Simulation summary

intermetallic Ir3PtNi2 [P3m1, #156] by DFT-HSE06 (remark: doubtful: it includes the strain energy of another functional's geometry) -> ΔEf -0.02 eV atom⁻¹
intermetallic Mg2NiCd [Fm-3m, #225] by DFT-PBEsol -> calculated band gap 0.00 eV
intermetallic MnCo2Al4 [R-3m, #166] by HISS -> electronic density of states near the Fermi level (within about 0.2 eV) 0.254 states/eV per atom, spin polarisation of the electronic states near the Fermi level -35.23 %, largest atomic spin magnetic moment 3.834 μ_B
NbSSe7W3 [Cm, #8] by rev-vdW-DF2 -> ΔEf -0.67 eV atom⁻¹
intermetallic MoCo3Pt4 [I4/mmm, #139] by LAK -> electronic density of states near the Fermi level (within about 0.2 eV) 0.556 states/eV per atom, spin polarisation of the electronic states near the Fermi level -15.65 %, largest atomic spin magnetic moment 2.314 μ_B
C17H15PO4 [P1, #1] by rVV10 (remark: doubtful: the cell isn't fully relaxed) -> calculated Eg^dir 2.816 eV
vanadium molybdenum tantalum selenide VMo2TaSe8 [P3m1, #156], +1.5% axial strain in the [11-20] direction by DFT (LDA) -> electronic density of states near the Fermi level (within about 0.4 eV) 0.350 states/eV per atom, spin polarisation of the electronic states near the Fermi level -6.14 %, largest atomic spin magnetic moment 0.748 μ_B
hafnium iron germanide HfFe2Ge [Fm-3m, #225] by DFT-r2SCAN (remark: doubtful) -> electron effective mass 1.30 mₑ
Ga4Ir8LiMgZn2 [I4/mmm, #139] by MACE-MPA-0 (machine-learned potential) -> volume 13.9 A^3/atom
NaH (sodium hydride) [Fm-3m, #225] by WC -> bulk modulus 24 GPa; vs measured: bulk modulus 19 GPa (NaCl)
intermetallic Co3Ni2 [P-3m1, #164] by BEEF-vdW (remark: doubtful: it includes the strain energy of another functional's geometry) -> ΔEf 0.03 eV atom⁻¹
palladium selenide Pd2Se3 [R-3m, #166], pressure: 3 GPa by mBEEF -> electronic density of states near the Fermi level (within about 0.2 eV) 0.507 states/eV per atom
calcium scandium gold germanide CaScAu2Ge2 [P-3m1, #164] by DFT-PBEsol -> volume 19.9 A^3/atom
tantalum tungsten zirconium carbide TaWZr2C4 [R-3m, #166] by DFT (LDA) (remark: doubtful: it includes the strain energy of another functional's geometry) -> ΔEf -0.72 eV atom⁻¹
Pb2S2SeZn [Cmc2_1, #36] by evGW0@PBEsol -> calculated band gap 1.43 eV
palladium tin phosphide PdSn3P4 [Pc, #7] by SevenNet-l3i5 (machine-learned potential) -> Voigt–Reuss–Hill shear modulus 11.31 GPa, E_VRH 31.41 GPa, highest zone-center phonon frequency of the computed cell 368.0 cm⁻¹, energy relative to the I-42m ordering 6.445 meV atom⁻¹, Poisson's ratio νH in the Hill approximation 0.388, longitudinal sound speed in the polycrystalline material 3.541 km s⁻¹
Al2C3Ti5 MAX phase, +2% axial strain in the [11-20] direction by vdW-DF-cx -> electronic density of states near the Fermi level (within about 0.2 eV) 0.347 states/eV per atom
zinc europium antimonide Zn2EuSb2 [P-3m1, #164] by DFT-r2SCAN -> ΔEf -0.60 eV atom⁻¹
AuCu2InSe4Ti [P-42m, #111] by DFT-r2SCAN -> electron effective mass 0.79 mₑ
Cs2NiIClBr2 [Pm], on the lattice of Cs2PtIClBr2 by DFT-PBEsol -> bulk modulus 9 GPa
intermetallic Y2ScZn6Al6 [Fmmm, #69], [001] axis strained by +2.4%, remaining dimensions unchanged by DFT-r2SCAN -> nearest-neighbor distance averaged over all atoms 2.590 Å, shortest bond length from Y to its first coordination sphere 3.081 Å, longest Y bond length in the first coordination shell 3.428 Å
BrClGa2Te2 [Cm, #8] by r2SCAN+D3(BJ) -> calculated band gap 1.44 eV
AlFe2GaRh2Ti2 [P-4m2, #115] by PET-OMat-S+D3(BJ) (machine-learned potential) -> volume 12.8 A^3/atom
cubic double perovskite BYNO by HSE06@PBE -> calculated band gap 4.91 eV; vs measured: band gap 3.8 eV (powder, diffuse reflectance)
Ga2Se2Te [I4_1md, #109], (001)-plane biaxial strain: -0.75% by DFT (LDA) -> directional harmonic mean hole mass ⟨1/mh*⟩⁻¹ 0.336 mₑ, strain energy 0.661 meV atom⁻¹, average of the two in-plane principal stresses (tension taken as positive) -0.526 GPa
intermetallic Ti2Al2WRu3 [P4mm, #99] by rev-vdW-DF2 -> electronic density of states near the Fermi level (within about 0.2 eV) 0.677 states/eV per atom
barium strontium lead fluoride BaSrPbF6 [Imm2, #44], [100] axis strained by +2%, remaining dimensions unchanged by DFT-r2SCAN -> calculated band gap 5.40 eV
intermetallic Pt2Ni [P-3m1, #164] by DFT-PBEsol -> spectral reflectance at 589 nm 72.16 %, real refractive index (589 nm) 2.230, real refractive index (193 nm) 1.448, extinction coefficient k at 193 nm 1.353
C12H8AgN5O3 [C2, #5] by HSE06+D3(BJ) -> calculated band gap 3.16 eV
hafnium selenide Hf5Se4 [I4/m, #87], fixed Hf5Te4 cell by DFT-HSE06 -> calculated band gap 0.00 eV
TaNbW6 [P4/mmm], +3% biaxial strain in the (001) plane, other dimensions held by r2SCAN-L (remark: doubtful: the k-mesh, or the interpolation on it, may be too coarse) -> electronic density of states near the Fermi level (within about 0.2 eV) 0.396 states/eV per atom
YAuTe2 [P-3m1] by PET-OMat-S+D3(BJ) (machine-learned potential) (remark: doubtful: the cell is unstable against strain in DFT) -> stiffness matrix element C11 80.30 GPa, stiffness matrix element C12 47.50 GPa, stiffness matrix element C13 51.85 GPa, stiffness matrix element C33 97.00 GPa, stiffness matrix element C44 5.56 GPa